DFT results

crystal  space group  case  expt.  theory  remark  result
rock-salt BaTe  Fm-3m  +2.4% uniaxial strain along [001], other dimensions held  -  GGA-PBE  -  strain energy 4.763 meV per atom; applied uniaxial stress (σ > 0 for tension) 1.364 GPa
β-tin-type InSb  I-4m2  +1.6% biaxial strain in the (001) plane  -  GGA-PBEsol  -  (001) out-of-plane strain -0.509 %
rhombohedral InScO₃  R3c  +2.4% (0001) biaxial strain  -  PET-MAD-S 1.6 (machine-learned potential)  -  strain energy 14.83 meV per atom; mean in-plane stress σ∥ (positive = tensile) 7.935 GPa
wurtzite lithium fluoride  -  +1% (11-20) biaxial strain  unstrained LiF (Fm-3m): volume 8.17 Å³/atom (diffraction)  WC  -  volume per atom 10.5 Å³/atom
hexagonal In₂SeS  P-6m2  -  -  optB88-vdW  -  effective mass of electrons 0.09 m_0
rhombohedral PdCoFe₂  R3m  -  -  WC  -  net magnetic moment μ 1.87 μB per atom
B2 silver bromide  -  -  AgBr (face centered cubic, Fm-3m): density 6.47 g/cm³  r2SCAN meta-GGA  -  theoretical density 6.877 g cm⁻³; avg. NN distance rNN 3.088 Å; lattice constant a 3.566 Å; shortest Ag–X distance (X any atom) 3.088 Å
hexagonal MoHfS₄  P-6m2  -  -  DFT-LDA  -  G_Hill 29.34 GPa; Hill-averaged Young's modulus 75.70 GPa; single-crystal elastic constant C11 186.3 GPa; single-crystal elastic constant C12 76.13 GPa; single-crystal elastic constant C13 13.75 GPa; single-crystal elastic constant C33 63.44 GPa
tetragonal perovskite SRO  I4/mcm  +1% (110) biaxial strain  unstrained SrRuO3 (Pnma): volume 12.08 Å³/atom (diffraction)  GGA-PBEsol  -  volume per atom 12.1 Å³/atom
Ta₄SeTe  -  isolated sheet  -  GGA-PBE  -  lattice constant a 3.418 Å; avg. NN distance rNN 2.820 Å; vertical height h between the lowest and highest atoms 7.558 Å; shortest Se–X distance (X in the first shell) 2.714 Å; distance from Se to its farthest first-shell neighbor 2.850 Å
cubic MoLaMgTlO₆  F-43m  with the lattice vectors of KMgLaMoO₆  -  revTPSS  -  calculated band gap 1.02 eV
Ta2VC3  C2/m  C2/m order  -  PET-OMat-S (machine-learned potential)  -  max. Γ phonon freq. (computed cell) 733.7 cm-1; energy per atom referenced to the Immm atomic arrangement 1.549 meV per atom
trigonal HgMgO₂  P3m1  -  -  GGA-PBEsol  -  ΔHf -1.65 eV/atom
tetragonal Ti₂CaSrO₆  I-42m  -  -  BLYP  doubtful: it includes the strain energy of another functional's geometry  ΔHf -3.33 eV/atom
siderite (iron carbonate)  R-3c  -  -  r2SCAN meta-GGA  not the ground state  net magnetic moment μ 0.00 μB per atom
rhombohedral Fe₃Li₃TeO₈  R-3m  +0.8% axial strain in the [0001] direction  -  GGA-PBEsol  -  lattice constant a 6.036 Å; unit cell dimension c 14.78 Å; theoretical density 4.742 g cm⁻³; avg. NN distance rNN 2.029 Å; shortest Li–X distance (X in the first shell) 2.157 Å; distance from Li to its farthest first-shell neighbor 2.219 Å
monoclinic VMnAs₂Br₂  Pm  -  -  revPBE  -  largest local magnetic moment (spin contribution) 2.955 μB
cubic GaGe₃  Fm-3m  -  -  PET-OMat-S (machine-learned potential)  -  ΔHf 0.25 eV/atom
hexagonal GaMg₆Sb  P-6m2  -  -  PET-OMAD-S (machine-learned potential)  -  single-crystal elastic constant C44 10.07 GPa
tetragonal silica  I4/mmm  -  SiO2 (alpha quartz, P3121): formation enthalpy -910.7 kJ/mol, or -3.146 eV/atom (single crystal, 298.15 K)  r2SCAN meta-GGA  doubtful: it includes the strain energy of another functional's geometry  ΔHf -3.03 eV/atom
half-Heusler niobium iron antimonide  -  -  -  r2SCAN meta-GGA  -  volume per atom 17.3 Å³/atom
cubic Hg₃CdSe₄  P-43m  -1.5% biaxial strain parallel to (001), zero out-of-plane strain  -  GGA-PBEsol  -  strain energy 4.737 meV per atom; mean in-plane stress σ∥ (positive = tensile) -1.736 GPa
LaYCu2Sb4  P4mm  +2.4% uniaxial strain along [100], other dimensions held  -  DFT-LDA  -  N(E) within ~0.2 eV of EF 0.320 states/eV per atom; strain energy 5.295 meV per atom; applied uniaxial stress (σ > 0 for tension) 2.959 GPa
orthorhombic MoWSiN  Pmm2  +3% axial strain in the [010] direction  -  DFT-LDA  -  N(E) within ~0.2 eV of EF 0.404 states/eV per atom; mean carrier speed at the Fermi energy 3.870 10⁵ m/s
hexagonal Mo₃WS₈  P-6m2  -  -  rSCAN  -  calculated band gap 0.93 eV
monoclinic NiPtRu₂Ge₄  Pm  -  -  MACE-MPA-0+D3(BJ) (machine-learned potential)  -  G_Hill 69.52 GPa; Hill-averaged Young's modulus 184.2 GPa
tetragonal Cu₂PbS₂  I4/mmm  -  -  r2SCAN meta-GGA  doubtful  effective mass of electrons 0.10 m_0
trigonal MoTaS₃Se  P3m1  +2% (0001) biaxial strain  -  PBE+D3(BJ)  -  N(E) within ~0.2 eV of EF 0.423 states/eV per atom; strain energy 11.03 meV per atom; mean in-plane stress σ∥ (positive = tensile) 4.762 GPa
Li2WO4  Fd-3m  -  Li2WO4 (R-3): optical gap 4.1 eV (direct allowed Tauc fit, UV-Vis Kubelka-Munk Tauc plot)  HSE06@PBE  -  calculated band gap 6.57 eV
rhombohedral LuYO₃  R32  -2% (11-20) biaxial strain  -  GGA-PBE  -  effective mass of electrons 0.44 m_0
tetragonal HfZrBa₂O₆  P4/mmm  -  -  r2SCAN meta-GGA  -  ΔHf -3.70 eV/atom
tetragonal Rh₂Al  I4/mmm  -  -  GGA-PBE  -  min. optical phonon freq. at Γ (imag. as negative) 114.4 cm-1